Simulation summary

Q: What does PBEsol give for Mo4CoPtNi2 (#123)?
A: The net spin moment is 0.13 μB per atom.

Task: estimate the LDA result for antiperovskite tetracobalt nitride (+2.4% uniaxial strain along [111], other dimensions held).
Answer: net spin moment 1.21 μB per atom

Task: estimate the PBEsol result for hcp Tm (P63/mmc) (-3% uniaxial strain along [11-20], other dimensions held).
Answer: net spin moment 1.11 μB per atom
Measurements on unstrained Tm (P63/mmc) find a saturation moment per atom of 7.14 μB.

Q: What does PBE+U give for lithium manganese phosphate (#43) (remark: not the ground state)?
A: The net spin moment is 0.71 μB per atom.

Q: What does vdW-DF-cx give for WVS2Se2 (#156) (+2% biaxial strain in the (0001) plane)?
A: The net spin moment is 0.13 μB per atom.

Q: What does r2SCAN give for ErTiC4 (#47)?
A: The net spin moment is 0.45 μB per atom.

Task: estimate the vdW-DF-cx result for MnAu2 (#139) (+0.8% biaxial strain in the (001) plane).
Answer: net spin moment 1.34 μB per atom
Measurements on unstrained MnAu2 (tetragonal, I4/mmm) find a saturation moment per atom of 1.16 μB (in a saturating field, field-induced ferromagnetic state, extrapolated to infinite field and 0 K, magnetization).

Q: What does PBE give for CrSnF6 (#148)?
A: The net spin moment is 0.46 μB per atom.

Task: estimate the PBE+D3(BJ) result for ordered VS1.5Se0.5 (#187).
Answer: net spin moment 0.26 μB per atom

Task: estimate the PBE result for Ti5V2Ag21 (#164).
Answer: net spin moment 0.25 μB per atom

Task: estimate the PBEsol result for Mn2FeNi9 (#65) (-1% biaxial strain in the (001) plane).
Answer: net spin moment 1.21 μB per atom

Q: What does LDA give for ordered ReSe0.75Te1.25 (#156)?
A: The net spin moment is 0.00 μB per atom.

Task: estimate the PBEsol result for MnNi3F8 (P2/m) (-2.4% biaxial strain in the (001) plane).
Answer: net spin moment 0.25 μB per atom

Task: estimate the PBEsol result for CuAl2-type chromium diantimonide (#140) (spins alternating (110) planes).
Answer: net spin moment 0.00 μB per atom
Measurements on CrSb2 (I4/mcm) find a saturation moment per atom of 0.4 μB (saturation moment).

Q: What does optB88-vdW give for Ba3Ru2O7 (#139) (on the lattice of Sr3Ru2O7)?
A: The net spin moment is 0.27 μB per atom.

Task: estimate the r2SCAN result for Fe4STe3 (Pmm2).
Answer: net spin moment 1.23 μB per atom